First-principles data

rhombohedral Li8ZrO6 (space group R-3)
functional: GGA-PBEsol
hole mass (harmonic mean over directions): 1.349 m_e

alpha-CuInSe2
functional: GGA-PBEsol
volume: 24.1 Å³/atom
experiment: volume 24.26 Å³/atom (diffraction)

orthorhombic Ba2CaTi3O9 (space group Cmm2), at the lattice parameters of Ba2SrTi3O9
functional: GGA-PBEsol
calculated band gap: 1.84 eV

Sn2GeSeTe2 (space group P-3m1), -1.6% biaxial strain in the (0001) plane
functional: GGA-PBEsol
volume: 27.2 Å³/atom

LiOH (space group R3m)
functional: GGA-PBEsol
static permittivity: 7.6

tetragonal ZrPb4Ge5 (space group I-4)
functional: PET-OMat-S (machine-learned potential)
remark: without LO-TO splitting
top optical phonon: 219 cm-1

orthorhombic TiV2NbO8 (space group Immm)
functional: RPBE
density of states within about 0.4 eV of the Fermi level: 0.446 states/eV per atom
spin polarisation near the Fermi level: 92.16 %
largest spin moment on one atom: 1.313 μB

hexagonal LaZn3C2 (space group P6/mmm)
functional: PET-OMat-S (machine-learned potential)
lowest optical phonon at the zone centre (negative if imaginary): -372.9 cm⁻¹

monoclinic W2NbSi6 (space group C2/m)
functional: PET-OMat-S (machine-learned potential)
bulk modulus: 198 GPa

Ga3NAs2 (space group I-4m2)
functional: PW91
calculated band gap: 0.00 eV

CdCl2-type NiCl2 (space group R-3m), -3% biaxial strain in the (0001) plane
functional: PBE+D3(BJ)
strain normal to the (0001) plane: 2.042 %

trigonal CoAuAl (space group P3m1)
functional: EAM (force field)
remark: doubtful: it relaxed to a cell whose proportions differ from the given one's by over 8%
shear modulus (Hill average): 41.31 GPa
Young's modulus (Hill average): 112.8 GPa
elastic constant C11: 209.0 GPa
elastic constant C12: 116.2 GPa
elastic constant C13: 98.43 GPa
elastic constant C33: 206.0 GPa